Calculated properties

GGA-PBEsol run on monoclinic BaIn2O4 (P2_1/m, monoclinic), +1.6% biaxial strain parallel to (100) finished: energy relative to the unstrained structure = 4.250 meV atom⁻¹, mean biaxial stress (tension positive) = 2.843 GPa
r2SCAN+rVV10 run on tetragonal selenious anhydride (SeO2) (P4_2/mbc, tetragonal), applied [110]–[001] shear of +6.75% finished: strong optical absorption onset E_onset at 10 μm⁻¹ = 4.394 eV, reflectance at 589 nm = 13.40 %, refractive index at 589 nm = 2.155, extinction coefficient κ (λ = 589 nm) = 0.000, refractive index at 193 nm = 1.956, extinction coefficient κ (λ = 193 nm) = 1.270; vs experimental value: unstrained SeO2 (P42/mbc): refractive index = 1.76 (at 589 nm)
GGA-PBEsol run on SrEu4Ag5 (P4/mmm), on the lattice of SrCa4Ag5 (remark: doubtful) finished: DOS near EF (about ±0.2 eV) = 1.281 states/eV per atom
r²SCAN run on hexagonal TaNbC2 (P-6m2, hexagonal), under 10 GPa pressure finished: lowest Γ-point phonon frequency excluding acoustic modes (imaginary reported as negative) = 164.7 cm⁻¹
r²SCAN run on Hf2CrNi (P4/mmm) finished: total magnetic moment per atom = 0.38 μB per atom
DFT-LDA run on trigonal Hf5TaSiC3 (P3m1, trigonal) finished: DOS near EF (about ±0.2 eV) = 0.483 states/eV per atom
rVV10 run on orthorhombic C2N2S3 (Pnma, orthorhombic) finished: V/N = 18.8 A^3/atom; vs experimental value: volume = 19.37 Å³/atom (diffraction)
GGA-PBEsol run on orthorhombic In4AlP3Sb2 (Imm2, orthorhombic), in the unit cell of Ga4AlP3Sb2 finished: theoretical direct band gap = 0.408 eV
HSE run on BaMgAg2V2O8 (P-3) finished: formation enthalpy = -2.25 eV/atom
PBEsol+SOC run on tetragonal YHg2Al2 (I4/mmm, tetragonal) finished: DOS near EF (about ±0.2 eV) = 0.272 states/eV per atom
rVV10 run on triclinic C20H13Br2Sb (P-1, triclinic) (remark: doubtful: it relaxed to a cell whose proportions differ from the given one's by over 8%) finished: formation enthalpy = -0.02 eV/atom
r²SCAN run on ScMnSi (Pnma) finished: total magnetic moment per atom = 0.00 μB per atom
M08-SO run on CdCl2-type cobaltous chloride finished: maximum local spin moment = 2.707 Bohr magnetons; vs experimental value: ordered moment = 3.1 μB (rhombohedral, for Co, neutron diffraction)
r²SCAN run on MgSnP2O8 (C2/m), -1% biaxial strain in the (010) plane finished: V/N = 11.2 A^3/atom
GGA-PBEsol run on tetragonal Ni6PdCo (P4/mmm, tetragonal) finished: electron spin polarization in an energy window around EF = -74.96 %, maximum local spin moment = 1.786 Bohr magnetons, magnetocrystalline anisotropy energy (MAE, easy axis positive) = 0.019 meV atom⁻¹, magnetocrystalline anisotropy constant K (K > 0 for an easy axis) = 0.283 MJ/m³, mL (most magnetic element) = 0.087 Bohr magnetons
r²SCAN run on Sn3SeTe2 (I4/mmm), at 1 GPa finished: V/N = 30.0 A^3/atom